DFT results

At the PBEsol+D3(BJ) level, CdSnZn2Te4 [I-4] (+0.75% uniaxial strain along [001]) shows a mean atomic volume of 33.2 Å³ per atom.
According to r2SCAN+SOC, PdAuZn [Cm] (-2.25% biaxial strain in the (001) plane) has a mean atomic volume of 15.0 Å³ per atom.
At the GGA-PBEsol level, Pd2B [Pnnm] (+1% uniaxial strain along [001]) shows a mean atomic volume of 12.4 Å³ per atom. When unstrained Pd2B (Pnnm) is measured, the volume is 12.47 Å³/atom (diffraction).
At the HSE06 level, CuAlSeS [Cc] shows a mean atomic volume of 20.2 Å³ per atom.
According to GGA-PBEsol, Bi3SbNb4O16 [P1] (remark: doubtful: the cell isn't fully relaxed) has a mean atomic volume of 13.5 Å³ per atom.
At the HSEsol+SOC level, MnP-type IrSi shows a mean atomic volume of 13.7 Å³ per atom. Measurements on it find a volume of 13.99 Å³/atom (diffraction).
At the GGA-PBEsol level, chalcopyrite AgInSe2 [I-42d] shows a mean atomic volume of 27.3 Å³ per atom. When it is measured, the volume is 27.27 Å³/atom (diffraction).
According to GGA-PBEsol, Fe2InGe [Fm-3m] (remark: not the ground state) has a mean atomic volume of 13.7 Å³ per atom.
According to HSE06, Pd3Cu2Ge [Cmmm] (-3% uniaxial strain along [010]) has a mean atomic volume of 13.7 Å³ per atom.
According to PET-MAD-S 1.6 (machine-learned potential), InGaAl2N4 [R3m] has a mean atomic volume of 11.9 Å³ per atom.
According to PET-MAD-S 1.6 (machine-learned potential), La6InPb3 [Pmm2] has a mean atomic volume of 33.7 Å³ per atom.
At the rVV10 level, SrBi2S4 [R-3m] shows a mean atomic volume of 27.2 Å³ per atom.
According to SOGGA, Al3P2Sb [I-4m2] (-2% biaxial strain in the (001) plane) has a mean atomic volume of 22.5 Å³ per atom.
According to N12, Cs2Rb6TeSe3 [Fmm2] has a mean atomic volume of 47.2 Å³ per atom.
At the r²SCAN level, Rb3NaI4 [Cmmm] shows a mean atomic volume of 46.4 Å³ per atom.
At the SCAN+rVV10 level, Pt3Ga [Fmmm] shows a mean atomic volume of 14.5 Å³ per atom. Experiment gives Pt3Ga (P4/mbm) a volume of 14.76 Å³/atom (diffraction).
At the HSE06 level, CaMnRhP2 [I-4m2] (+1% uniaxial strain along [100]) shows a mean atomic volume of 15.2 Å³ per atom.
According to BEEF-vdW, Ca2As3PN8 [P1] has a mean atomic volume of 13.9 Å³ per atom.
According to GGA-PBEsol, LaCo2Ge2 [I4/mmm] has a mean atomic volume of 16.5 Å³ per atom.
At the HSE06 level, NaLiBe2Sb2 [P-3m1] (+3.6% uniaxial strain along [11-20]) shows a mean atomic volume of 20.2 Å³ per atom.
According to LDA, Ag2Ga2S3Te [C2] (-3% biaxial strain in the (001) plane) has a mean atomic volume of 21.8 Å³ per atom.
According to vdW-DF3-opt1, Xe [P63/mmc] has a mean atomic volume of 54.9 Å³ per atom.
According to PET-OMat-S (machine-learned potential), Pb2Sn2SSe3 [Pmm2] (-0.75% uniaxial strain along [010]) has a mean atomic volume of 28.2 Å³ per atom.
At the r2SCAN+SOC level, weberite-type La3TaO7 (-3% uniaxial strain along [010]) shows a mean atomic volume of 14.7 Å³ per atom.
At the vdW-DF2 level, BiGaO2S [P4mm] shows a mean atomic volume of 17.9 Å³ per atom.
At the SCAN+rVV10 level, ScInCu2O4 [P-3m1] (1 + 1 superlattice) shows a mean atomic volume of 13.1 Å³ per atom.
According to GGA-PBEsol, Rb4BeAs2 [R-3m] has a mean atomic volume of 37.3 Å³ per atom.
According to LDA, InAlP2 [P-4m2] (+3% biaxial strain in the (100) plane) has a mean atomic volume of 23.3 Å³ per atom.
At the GGA-PBEsol level, Rh3Ag2Sb [P-3m1] (-1.2% biaxial strain in the (0001) plane) shows a mean atomic volume of 15.2 Å³ per atom.
According to GGA-PBEsol, RbICl [P-1] has a mean atomic volume of 39.8 Å³ per atom.
According to r²SCAN, ZrNbSn [I4/mmm] (+3% biaxial strain in the (110) plane) has a mean atomic volume of 22.3 Å³ per atom.
According to MACE-MPA-0 (machine-learned potential), BaAl2SiSe6 [P1] (+1.2% biaxial strain in the (010) plane) has a mean atomic volume of 28.0 Å³ per atom.